{"formula": "monoclinic TiSn₂Se₆", "sg": "C2/m", "xc": "LAK", "calculated energy band gap [eV]": 0.00}
{"formula": "orthorhombic SiPCl", "sg": "Ima2", "case": "external pressure of 1 GPa", "xc": "HSE06@PBE", "calculated energy band gap [eV]": 2.11}
{"formula": "monoclinic Pt₂Ni₂GeSi₃", "sg": "Pm", "xc": "revPBE", "calculated energy band gap [eV]": 0.00}
{"formula": "cubic KNaZn₂F₆", "sg": "Fm3̄m", "case": "external pressure of 12 GPa", "xc": "HSE03", "calculated energy band gap [eV]": 5.73}
{"formula": "trigonal TlGaSSe", "sg": "P3m1", "case": "+2.25% biaxial strain in (0001), no Poisson relaxation", "xc": "PBE+D3(BJ)", "remark": "doubtful: the gap is so narrow that the bands may be crossed or inverted", "calculated energy band gap [eV]": 0.13}
{"formula": "monoclinic Ir₈GeSi₇", "sg": "Cm", "xc": "DFT (r2SCAN)", "calculated energy band gap [eV]": 0.00}
{"formula": "AgCuHgI4", "sg": "P222", "xc": "HSEsol", "calculated energy band gap [eV]": 1.58}
{"formula": "monoclinic InAl₃As₄", "sg": "Cm", "case": "uniaxial strain ∥ [001]: +2%", "xc": "hybrid DFT (HSE06)", "calculated energy band gap [eV]": 1.91}
{"formula": "tetragonal MgZn₃O₄", "sg": "I4̄2m", "xc": "HSE06@PBE", "calculated energy band gap [eV]": 3.12, "measured": "MgZn3O4 (alloy, P63mc): band gap = 3.83 eV (film, optical absorption)"}
{"formula": "orthorhombic TiZr₂O₆", "sg": "Immm", "xc": "DFT (r2SCAN)", "calculated energy band gap [eV]": 2.15}
{"formula": "zinc-blende AlP", "sg": "F-43m", "case": "on the lattice of GaP", "xc": "HSE06@PBE", "calculated energy band gap [eV]": 2.28, "measured": "unstrained AlP (F-43m): band gap = 2.43 eV"}
{"formula": "hexagonal CdSe", "xc": "hybrid DFT (HSE06)", "calculated energy band gap [eV]": 1.23, "measured": "band gap = 1.7 eV (hexagonal)"}
{"formula": "orthorhombic SnGeSi₂O₈", "sg": "Immm", "case": "+2% strain along the [100] axis, no transverse cell relaxation", "xc": "PBE+D3", "calculated energy band gap [eV]": 2.30}
{"formula": "monoclinic Y₂GeSiO₇", "sg": "Cm", "xc": "HSE06@PBE", "calculated energy band gap [eV]": 6.34}
{"formula": "rhombohedral CdZnAsBr", "sg": "R3m", "xc": "DFT-LDA", "calculated energy band gap [eV]": 0.00}
{"formula": "tetragonal Ba₃MgP₂O", "sg": "P4/mmm", "xc": "PBE0", "calculated energy band gap [eV]": 1.84}
{"formula": "trigonal NbSi₄C₃Ge₂", "sg": "P3m1", "case": "external pressure of 9 GPa", "xc": "DFT (PBEsol)", "calculated energy band gap [eV]": 0.00}
{"formula": "cubic Cu₂Te", "xc": "PBEsol+D3(BJ)", "calculated energy band gap [eV]": 0.00, "measured": "Cu2Te (phase not stated): optical gap = 1.04 eV (optical)"}
{"formula": "orthorhombic PdCu₅Sn₂", "sg": "Pmm2", "xc": "rSCAN", "calculated energy band gap [eV]": 0.00}
{"formula": "rhombohedral InGaO₃", "sg": "R3̄", "case": "+1.2% isotropic strain within the (0001) plane", "xc": "DFT (PBE)", "calculated energy band gap [eV]": 1.55, "measured": "unstrained InGaO3 (β-Ga2O3 type, C2/m): band gap = 3.3 eV (approximate)"}
{"formula": "orthorhombic KYHf₂O₆", "sg": "Amm2", "xc": "HSEsol", "calculated energy band gap [eV]": 5.47}
{"formula": "Ba2BiTaO6", "sg": "C2/m", "xc": "HSE06@PBE", "calculated energy band gap [eV]": 3.60, "measured": "Ba2BiTaO6 (R-3): band gap = 3.2 eV (film, 40 nm, optical absorption)"}
{"formula": "SnGe2SiO8", "sg": "Cmmm", "case": "-0.5% uniaxial strain along [100]", "xc": "DFT (PBEsol)", "calculated energy band gap [eV]": 1.79}
{"formula": "orthorhombic Ba₃ZrSn₂O₉", "sg": "Cmmm", "xc": "PBE0@PBE", "calculated energy band gap [eV]": 4.17}